- post-perovskite NaIrO$_3$: DFT (r2SCAN) largest site-resolved magnetic moment 0.37 μB, J$_s$ 0.00 T, abs(P(E$_F$)) 0.00 %, energy gain of the FM state over the most stable alternative spin configuration -6 meV per magnetic atom
- tetragonal Nb1 Ni8 (space group I4/mmm): DFT (r2SCAN) largest site-resolved magnetic moment 0.44 μB, J$_s$ 0.29 T, abs(P(E$_F$)) 68 %, energy gain of the FM state over the most stable alternative spin configuration 12 meV per magnetic atom
- eta-Fe$_2$C: DFT (r2SCAN) (remark: the magnetic order is undecided) largest site-resolved magnetic moment 1.94 μB, J$_s$ 1.58 T, abs(P(E$_F$)) 67 %, energy gain of the FM state over the most stable alternative spin configuration 3 meV per magnetic atom; vs measured: Fe2C (ε): saturation moment per atom 1.15 μB
- MnSnO4 (space group Cmmm): r2SCAN+U largest site-resolved magnetic moment 2.65 μB, J$_s$ 0.00 T, energy gain of the FM state over the most stable alternative spin configuration -4 meV per magnetic atom
- tetragonal Co5 Ir13 Mn2 (space group P4/mmm): DFT (r2SCAN) largest site-resolved magnetic moment 3.40 μB, J$_s$ 0.00 T, abs(P(E$_F$)) 0.00 %, energy gain of the FM state over the most stable alternative spin configuration -54 meV per magnetic atom
- hexagonal Ac1 Be1 Ge1 (space group P6$_3$/mmc): DFT (r2SCAN) largest site-resolved magnetic moment 0.15 μB, J$_s$ 0.10 T, abs(P(E$_F$)) 25 %
- monoclinic F8 Ni1 Sn1 (space group C2/m): r2SCAN+rVV10 largest site-resolved magnetic moment 0.75 μB, J$_s$ 0.00 T
- cubic Au3 Cu4 O12 Tl1 (space group Im$\bar{3}$): DFT (r2SCAN) largest site-resolved magnetic moment 0.79 μB, J$_s$ 0.00 T, energy gain of the FM state over the most stable alternative spin configuration -141 meV per magnetic atom
- tetragonal Au2 Nb1 Rh2 Ti2 (space group I4/mmm): DFT (r2SCAN) (remark: the magnetic order is undecided) largest site-resolved magnetic moment 0.42 μB, J$_s$ 0.00 T, abs(P(E$_F$)) 0.00 %, energy gain of the FM state over the most stable alternative spin configuration -1 meV per magnetic atom
- Mn4Ni6CuGe6 (space group Im-3m): DFT (r2SCAN) largest site-resolved magnetic moment 4.04 μB, J$_s$ 0.00 T, abs(P(E$_F$)) 0.00 %, energy gain of the FM state over the most stable alternative spin configuration -11 meV per magnetic atom
- tetragonal Co2 Fe1 Mn1 S4 (space group I$\bar{4}$): DFT (r2SCAN) largest site-resolved magnetic moment 4.03 μB, J$_s$ 0.08 T, energy gain of the FM state over the most stable alternative spin configuration -244 meV per magnetic atom
- hexagonal Co1 Ir3 Li5 (space group P$\bar{6}$2m): DFT (r2SCAN) (remark: the magnetic order is undecided) largest site-resolved magnetic moment 1.83 μB, J$_s$ 0.27 T, abs(P(E$_F$)) 21 %, energy gain of the FM state over the most stable alternative spin configuration 2 meV per magnetic atom
- Ni16Si7PoO32 (space group P-43m): r2SCAN+U largest site-resolved magnetic moment 1.71 μB, J$_s$ 0.00 T, energy gain of the FM state over the most stable alternative spin configuration -2.7 meV per magnetic atom
- monoclinic Ag16 Cd7 Mo1 Se24 Si8 Te8 (space group Cm): r2SCAN+rVV10 largest site-resolved magnetic moment 2.52 μB, J$_s$ 0.00 T, energy gain of the FM state over the most stable alternative spin configuration -1 meV per magnetic atom
- Sc2Mg2Zr4Nb2Al9 (space group P-6m2): DFT (r2SCAN) (remark: the magnetic order is undecided) largest site-resolved magnetic moment 0.34 μB, J$_s$ 0.07 T, abs(P(E$_F$)) 0.00 %, energy gain of the FM state over the most stable alternative spin configuration 5 meV per magnetic atom
- Sr3IrO6 (space group Fddd): r2SCAN+rVV10 largest site-resolved magnetic moment 1.19 μB, J$_s$ 0.00 T, energy gain of the FM state over the most stable alternative spin configuration -35 meV per magnetic atom
- tetragonal Ba2 Nb1 O4 (space group I4/mmm): r2SCAN+rVV10 largest site-resolved magnetic moment 0.29 μB, J$_s$ 0.00 T, abs(P(E$_F$)) 0.00 %, energy gain of the FM state over the most stable alternative spin configuration -11 meV per magnetic atom
- monoclinic Cr1 Ga3 O6 (space group P2$_1$/m): r2SCAN+U (remark: the magnetic order is undecided) largest site-resolved magnetic moment 2.44 μB, J$_s$ 0.33 T, energy gain of the FM state over the most stable alternative spin configuration 0.0 meV per magnetic atom
- Fe3Ni4Al (space group I4/mmm): DFT (r2SCAN) largest site-resolved magnetic moment 3.05 μB, J$_s$ 1.40 T, abs(P(E$_F$)) 50 %, energy gain of the FM state over the most stable alternative spin configuration 79 meV per magnetic atom
- monoclinic Al16 Mn1 V1 W6 Zn8 (space group Pm): r2SCAN+rVV10 largest site-resolved magnetic moment 2.82 μB, J$_s$ 0.00 T, abs(P(E$_F$)) 0.00 %, energy gain of the FM state over the most stable alternative spin configuration -47 meV per magnetic atom
- tetragonal Ba1 Fe8 O24 Sr11 (space group P4mm): r2SCAN+U largest site-resolved magnetic moment 3.76 μB, J$_s$ 0.00 T, energy gain of the FM state over the most stable alternative spin configuration -199 meV per magnetic atom
- Cu3Au-type Mn$_3$Ge: DFT (r2SCAN) largest site-resolved magnetic moment 3.51 μB, J$_s$ 0.00 T, abs(P(E$_F$)) 0.00 %, energy gain of the FM state over the most stable alternative spin configuration -115 meV per magnetic atom; vs measured: ordered moment 0.87 μB (powder, for Mn, saturation magnetisation per Mn); Mn3Ge (D0_22, I4/mmm): saturation magnetisation 0.09 T (298 K)
- triclinic Lu3 O24 Si1 Ta1 V7 (space group P1): hybrid DFT (HSE06) (remark: the magnetic order is undecided) largest site-resolved magnetic moment 0.78 μB, J$_s$ 0.14 T, energy gain of the FM state over the most stable alternative spin configuration 0.0 meV per magnetic atom
- tetragonal Cr1 Nb1 O4 (space group I4$_1$md): hybrid DFT (HSE06) (remark: the magnetic order is undecided) largest site-resolved magnetic moment 2.44 μB, J$_s$ 0.00 T, energy gain of the FM state over the most stable alternative spin configuration -1 meV per magnetic atom